We ran PBE on GaAlSb2 (space group Ima2) and found that its volume is 30.1 Å³ per atom.

We ran GLLB-SC on W4S7Se (space group Pm) and found that its calculated smallest direct gap is 1.769 eV.

When La2RuVO6 (space group P4/mmm) (P = 7.5 GPa) is calculated with r²SCAN (remark: doubtful), the calculated band gap is 0.00 eV.

When AgCd2FeO4 (space group P2/m) is calculated with MACE-MPA-0 (machine-learned potential), the lowest optical phonon at the zone centre (negative if imaginary) is 25.23 cm⁻¹.

When MoGeSi (space group I4mm) (+4.5% [110] uniaxial strain) is calculated with PBEsol (remark: doubtful), the density of states within about 0.2 eV of the Fermi level is 0.130 states/eV per atom.

When a sheet of VMoO5 (-2% uniaxial strain in its plane, at right angles to a shortest lattice vector) is calculated with HSE03, the largest spin moment on one atom is 0.643 μB.

When Zr3Ge3N8 (space group R3) is calculated with PBE, the density is 5.439 g/cm³, the mean distance to the nearest neighbour is 1.906 Å, the lattice constant a is 9.614 Å, the lattice constant c is 6.908 Å and the mean distance from the Ge site to its 4 nearest neighbours is 1.888 Å.

We ran PBE on a 2D form of GeBi2Te4 (isotropic in-plane strain of +2%) and found that its energy relative to the unstrained cell is 5.114 meV/atom and its mean in-plane stress, positive in tension is 1.797 N/m.

When CaBaSn2O6 (space group P4/mmm) is calculated with PBE (remark: doubtful), the hole mass (harmonic mean over directions) is 1.803 m_e.

We ran LDA on MoSnS2Te2 (space group P-6m2) (at 4.5 GPa) and found that its calculated band gap is 0.00 eV.

We ran GW (G0W0@PBE) on InAl2AsP2 (space group Cm) and found that its calculated band gap is 2.13 eV.

When h-BN (space group P63/mmc) (+1% [1-100] uniaxial strain) is calculated with HSE06@PBE, the calculated smallest direct gap is 4.801 eV. In experiments on BN (hexagonal (h-BN), P63/mmc), the smallest direct gap is 6.45 eV (film, doped, 300 K, photocurrent excitation spectroscopy).

We ran RPBE on PtPdNi2Si4 (space group Pm) (+0.75% [010] uniaxial strain) and found that its density of states within about 0.2 eV of the Fermi level is 0.284 states/eV per atom.

When HfZrSi2O8 (space group I-4m2) (-1.5% biaxial strain in the (001) plane) is calculated with LDA, the lowest optical phonon at the zone centre (negative if imaginary) is 103.2 cm⁻¹.

When SiGe (space group R-3m) (+1% biaxial strain in the (10-10) plane) is calculated with Tersoff (force field), the energy relative to the unstrained cell is 2.389 meV/atom and the mean in-plane stress, positive in tension is 1.775 GPa.

When MoCrC2Se2 (space group P2/m) is calculated with SevenNet-0 (machine-learned potential), the bulk modulus is 104 GPa.